Na2TaNbO6 (space group R3) by PET-OMat-S (machine-learned potential) -> volume 13.4 Å^3/atom
monoclinic La2Mn3Ir3Ge4 (lanthanum manganese iridium germanide) (space group No. 10), +1.5% (001) biaxial strain, out-of-plane dimension fixed by DFT (PBEsol) -> electronic density of states near the Fermi level (within about 0.4 eV) 0.660 states/eV per atom, spin polarization P close to the Fermi level -40.11 %, highest spin magnetic moment among all atomic sites 2.618 μB, half-trace of the in-plane stress tensor (compression negative) 4.737 GPa
hexagonal MoSeTe (space group No. 187), shear strain of +1.8% between the [11-20] and [1-100] directions by HSE06@PBE -> calculated lowest direct band-gap energy E_dir 1.092 eV
hexagonal TaMoS4 (tantalum molybdenum sulfide) (space group No. 187), +2% (0001) biaxial strain, out-of-plane dimension fixed by optB88-vdW -> calculated electronic band gap 0.00 eV
monoclinic silicon(IV) oxide (space group No. 5) by MACE-MPA-0 (machine-learned potential) -> volume 17.5 Å^3/atom [expt.: SiO2 (P3221): volume 12.55 Å³/atom (diffraction)]
Cu2InAlO4 (space group C2/m), -1% biaxial strain in the (001) plane by DFT (PBEsol) -> electron effective mass 0.54 m_0
hexagonal ordered BiIn0.5Ga0.5O3 (space group No. 187) by HSE06@PBE -> calculated lowest direct band-gap energy E_dir 3.067 eV
tetragonal InB5Al2N8 (space group No. 119) by DFT (PBEsol) -> electron effective mass 0.48 m_0
tetragonal ordered Ba0.5Ca0.5ZrO3 (space group No. 123) by PET-OMat-S (machine-learned potential) -> volume 14.7 Å^3/atom
tetragonal intermetallic Y2AgGa (space group No. 123), 1.5 GPa by LAK -> volume 24.0 Å^3/atom
rhombohedral Bi8Te9 (bismuth telluride) (space group No. 166), -1% equibiaxial strain in (0001) by r²SCAN+D3(BJ) -> (0001) out-of-plane strain 1.189 %
monoclinic InGa3Al2N6 (indium gallium aluminum nitride) (space group No. 8), +0.75% equibiaxial strain in (001) by DFT (PBE) -> electron effective mass 0.18 m_0